RhPd2Cu5 (I4/mmm) by DFT-r2SCAN → V/N 12.7 Å³ per atom
Y₂GeBr₂ (P3̄m1) by r²SCAN+rVV10 → V/N 28.8 Å³ per atom
AuCuPd₂Ti (P2₁/m) by DFT-r2SCAN → V/N 14.8 Å³ per atom
CoIr2Zn (R3m) by DFT-r2SCAN → V/N 13.3 Å³ per atom
CaPd3B (Cmcm) by DFT-r2SCAN → V/N 15.6 Å³ per atom
HgLiNa₂Cl₅ (Cmc2₁) by r²SCAN+rVV10 → V/N 22.4 Å³ per atom
Ni₂Mn₃Si (Fd3̄m) by DFT-r2SCAN → V/N 12.7 Å³ per atom
Lu₃C₂H (Immm) by DFT-r2SCAN → V/N 14.9 Å³ per atom
PdPtS2 (Pmna) by DFT-r2SCAN → V/N 18.8 Å³ per atom
Au₂Pd₃V (Cmmm) by DFT-r2SCAN → V/N 15.6 Å³ per atom
Y5Ir2Ge (I4/mcm) by DFT-r2SCAN → V/N 24.2 Å³ per atom
C₁₈H₁₄O₂ (P1̄) by r²SCAN+rVV10 → V/N 8.9 Å³ per atom
C14H10O4N2 (P-1) by r²SCAN+rVV10 → V/N 9.2 Å³ per atom [experiment: volume 9.91 Å³/atom (293 K, diffraction)]
Nb4SnC2P (P-6m2) by DFT-r2SCAN → V/N 14.8 Å³ per atom
Al₅Zn₆Ag (C2/m) by DFT-r2SCAN → V/N 15.4 Å³ per atom
GaMg₇ (I4/mmm) by DFT-r2SCAN → V/N 21.4 Å³ per atom